compound & space group & system & functional & remark & result & measured \\
\hline
NiAl & C2/m & +1% biaxial strain in the (010) plane & PET-MAD-S 1.6 (machine-learned potential) & - & V/N 12.3 Å³/atom & unstrained NiAl (Pm-3m): volume = 11.96 Å³/atom (diffraction) \\
BaSrHf₂O₆ & P4/mmm & - & HSE06 & - & theoretical E$_g$ 5.29 eV & - \\
ordered In$_{1.5}$Ga$_{0.5}$O$_3$ & R3 & - & HSE06@PBE & - & theoretical E$_g$ 2.90 eV & - \\
klockmannite CuSe & P6$_3$/mmc & at 9 GPa & PBEsol & - & density of states within about 0.4 eV of the Fermi energy 0.291 states/eV per atom & - \\
HfSi$_7$C$_8$ & Pm & - & PET-OMAD-S (machine-learned potential) & without LO-TO splitting & top zone-centre optical mode 885 1/cm & - \\
BaCaZr$_2$O$_6$ & Amm2 & - & HSE06@PBE & - & theoretical E$_g$ 5.21 eV & - \\
ScTaO$_4$ & P-4m2 & - & PBEsol & - & V/N 10.4 Å³/atom & - \\
AgAl$_3$ & P4/mmm & - & PBE & - & V/N 16.8 Å³/atom & - \\
PtNi$_3$Si$_4$ & Pm & -1% biaxial strain in the (100) plane & PBE & - & cell length a 5.324 Å; length of lattice vector b 3.398 Å; cell length c 5.696 Å; mass per unit volume 7.791 g/cm³; nearest-neighbor distance averaged over all atoms 2.315 Å; shortest Ni–neighbor distance in the first coordination shell 2.258 Å & - \\
Zn$_2$GaAl$_3$O$_8$ & Cm & on the lattice of Zn2InAl3O8 & PBEsol & - & theoretical E$_g$ 1.92 eV & - \\
Ga$_3$N$_2$Sb & P3m1 & +2.25% biaxial strain in the (0001) plane & rev-vdW-DF2 & - & theoretical E$_g$ 0.00 eV & - \\
CoZnTe2 & P3m1 & - & PBEsol & - & Fermi-surface average of v$_F$ 2.677 10⁵ m/s; largest single-site spin moment (m$_{max}$) 1.747 μB & - \\